First-principles data

With DFT-r2SCAN, we obtain for the (210) facet of cubic Pd1 Si1 Sr1 (P2_13, no. 198) a surface energy γ of 1.09 J/m^2.
Calculations on orthorhombic Co2 Ni1 Y1 Zn2 (Cmmm, no. 65) with DFT-r2SCAN yield a noncollinear stabilization energy relative to the most stable collinear configuration of 0.0 meV per magnetic atom, an energy gain of noncollinear order at fixed geometry of 0.0 meV per magnetic atom, a noncoplanar energy gain ΔE vs. the lowest collinear or coplanar spin arrangement of 0.0 meV per magnetic atom, a stabilisation energy of the lowest-energy order found (collinear or non-collinear) with respect to the candidate's own magnetic order of 0.0 meV per magnetic atom, a resultant moment per magnetic site with spin orientations relaxed of 0.00 μ_B and a magnetization allowing for noncollinear spins of 0.00 T.
Calculations on orthorhombic Mn1 Nb2 S6 Ta1 (Cmc2_1, no. 36) with r²SCAN+rVV10 yield a formation enthalpy of -1.25 eV atom⁻¹.
With DFT-HSE06, we obtain for NdRu2O5 (Pnma) (remark: 4f levels left out) a calculated band-gap energy of 1.18 eV.
Calculations on tetragonal Mg2 O4 S2 (I4_1/amd, no. 141) with r²SCAN+rVV10 yield a formation enthalpy of -1.79 eV atom⁻¹.
Calculations on cubic Ba3 Cu3 Ge20 (Pm-3n, no. 223) with DFT-r2SCAN yield a formation enthalpy of -0.19 eV atom⁻¹.
Calculations on rhombohedral As3 La1 Li6 (R-3m, no. 166) with DFT-HSE06 yield a calculated minimum direct band gap of 1.48 eV and a calculated Eg (with SOC) of 0.85 eV.
With DFT-r2SCAN, we obtain for orthorhombic B2 Fe3 Mn1 (Fmm2, no. 42) a formation enthalpy of -0.24 eV atom⁻¹.
With r²SCAN+DMFT at 600 K with a fixed double counting, paramagnetic, we obtain for Ti3Mn4AlH (Pmmm) (double counting: fixed, bands: r2scan, kelvin: 600) a calculated paramagnetic-phase band gap from dynamical mean-field theory of 0.0 eV, a maximum persistent local moment μ_loc (one Cartesian component, paramagnetic DMFT) of 1.14 μ_B and a highest DMFT-calculated instantaneous local moment along the quantization axis of 2.25 μ_B.
Calculations on alpha-Cu3V2O8 with r²SCAN+U, by a search for non-collinear orders yield a net magnetisation with non-collinear spins allowed of 0.00 μB per formula unit.
With DFT-r2SCAN, we obtain for the (11-2) facet of triclinic Al5 Be4 Ni3 O16 (P1, no. 1) a surface energy γ of 1.79 J/m^2.
Calculations on trigonal O6 Sn1 V2 (P321, no. 150) with DFT-r2SCAN yield a bulk elastic modulus of 215 GPa.
Calculations on the (10-1) facet of monoclinic Co3 Pd2 V1 (C2/m, no. 12) with DFT-PBEsol yield a surface energy γ of 2.03 J/m^2.
Calculations on monoclinic Ag1 Nb1 O4 (Pc, no. 7) with DFT-r2SCAN yield a calculated minimum direct band gap of 0.62 eV.
With DFT-r2SCAN, we obtain for zircon ScVO4 an atomic volume of 11.7 Å^3/atom. As measured, it has a volume of 11.79 Å³/atom (296 K, diffraction).
Calculations on rhombohedral Hf1 Mn1 Sc2 Se6 (R3, no. 146) with r²SCAN+rVV10 yield a maximum local magnetic moment of 4.35 μ_B, a saturation magnetization of 0.00 T and an energy by which FM order is favored over the best competing order of -3 meV per magnetic atom.
Calculations on orthorhombic O5 V2 Zr1 (Pnma, no. 62) with r²SCAN+U yield a net magnetization of 0.00 Bohr magnetons per atom.
Calculations on orthorhombic As1 Cu1 Te1 (Pnma, no. 62) with DFT-HSE06 yield a calculated band-gap energy of 0.00 eV.
Calculations on triclinic B9 Be1 H3 O16 (P1, no. 1) with DFT-r2SCAN yield a shear modulus G of 141 GPa and a Young's modulus of 323 GPa.
With DFT-r2SCAN, we obtain for tetragonal Cr1 Ga4 Ge1 (I4/m, no. 87) an atomic volume of 17.8 Å^3/atom.
With r²SCAN+rVV10, we obtain for triclinic As1 Cu1 In1 O5 (P-1, no. 2) a calculated density of 5.71 g/cm^3, a decomposition energy (negative if stable) of 55 meV/atom and a cohesion energy of 4.41 eV atom⁻¹.
With r²SCAN+rVV10, we obtain for monoclinic Ir1 Pt1 Sb1 Si1 Sn1 (P2_1/c, no. 14) a calculated density of 11.08 g/cm^3, a decomposition energy (negative if stable) of 48 meV/atom, a cohesion energy of 5.50 eV atom⁻¹ and a density of states at the Fermi energy of 0.19 per eV per atom.
With DFT-r2SCAN, we obtain for trigonal In2 N3 Y1 (P-3m1, no. 164) a calculated band-gap energy of 1.36 eV.
With r²SCAN+rVV10, we obtain for tetragonal Au1 Sb1 Sr1 (I4_1md, no. 109) a calculated density of 7.94 g/cm^3, a decomposition energy (negative if stable) of 75 meV/atom, a cohesion energy of 3.78 eV atom⁻¹ and a density of states at the Fermi energy of 0.28 per eV per atom.
With DFT-r2SCAN, we obtain for tetragonal Cu1 Ga1 Mg2 S4 (I-42m, no. 121) a shear modulus G of 27 GPa and a Young's modulus of 71 GPa.
Calculations on hexagonal Ge2Sb2Te5 (P-3m1, no. 164) with G0W0 from HSE06 with spin-orbit coupling yield a signed inversion gap at the G0W0 level (negative when bands are inverted) of -0.64 eV, a class margin from G₀W₀ quasiparticle energies of 0.64 eV and a persistent inversion energy in the single-shot GW approximation of 0.00 eV.
With DFT-r2SCAN, we obtain for Ti2NbAl2 (R-3m) a calculated density of 4.71 g/cm^3, a decomposition energy (negative if stable) of 203 meV/atom, a cohesion energy of 4.80 eV atom⁻¹ and a density of states at the Fermi energy of 0.77 per eV per atom.
Calculations on hexagonal As1 Mn1 (P6_3/mmc, no. 194) with DFT-r2SCAN yield an atomic volume of 17.9 Å^3/atom. As measured, As1 Mn1 (Pnma) has a volume of 16.73 Å³/atom (diffraction).
Calculations on trigonal Br7 Li7 Mg1 Mn6 S7 (P3, no. 143) with r²SCAN+U+rVV10 yield a net magnetization of 0.00 Bohr magnetons per atom.
With r²SCAN+U+rVV10, we obtain for monoclinic Fe1 O4 Ta1 (P2/c, no. 13) a formation enthalpy of -2.54 eV atom⁻¹.
With DFT-r2SCAN, we obtain for monoclinic In2 Mg4 O8 (Cm, no. 8) a formation enthalpy of -2.24 eV atom⁻¹.
Calculations on the (10-14) facet of rhombohedral Cl8 Na2 Ni3 (R-3m, no. 166) with r²SCAN+U yield a surface energy γ of 0.28 J/m^2.